{"formula": "K2SnHfTe3Se", "sg": "Pm", "xc": "mBEEF", "ΔHf [eV per atom]": -0.95}
{"formula": "Ru3As7P5", "sg": "P1", "case": "uniaxially strained by +3% along [010]", "xc": "r2SCAN", "mean atomic volume [Å^3/atom]": 17.9}
{"formula": "YCo3B2", "sg": "P6/mmm", "case": "under 15 GPa", "xc": "TM", "mean atomic volume [Å^3/atom]": 10.0, "expt.": "YCo3B2 (P6/mmm) at ambient pressure: volume 11.01 Å³/atom (diffraction)"}
{"formula": "LiAgGa2S4", "sg": "I-42m", "xc": "HSE06", "mean atomic volume [Å^3/atom]": 20.7}
{"formula": "TaTiVN3", "sg": "P-6", "xc": "PBEsol+DMFT", "largest lasting magnetic moment of any d shell in the paramagnetic regime [μ_B]": 0.160, "highest instantaneous on-site magnetic moment of the d electrons [μ_B]": 1.724, "quasiparticle mass enhancement 1/Z": 1.191}
{"formula": "NaLiTlSb", "sg": "R3m", "xc": "AM05", "remark": "doubtful: it relaxed to a cell whose proportions differ from the given one's by over 8%", "θD from elastic constants [K]": 120.8}
{"formula": "nitrogen (N)", "sg": "C2/c", "case": "under 2 GPa", "xc": "r2SCAN+D3(BJ)", "remark": "without LO-TO splitting", "top zone-centre optical mode [1/cm]": 2500, "expt.": "N2 (Pa-3) at ambient pressure: highest zone-centre phonon 2328 cm⁻¹ (Raman)"}
{"formula": "Mo2S2SeTe", "sg": "Cm", "case": "+2% equibiaxial strain in (100)", "xc": "PET-OMAD-S+D3(BJ) (machine-learned potential)", "mean atomic volume [Å^3/atom]": 18.7}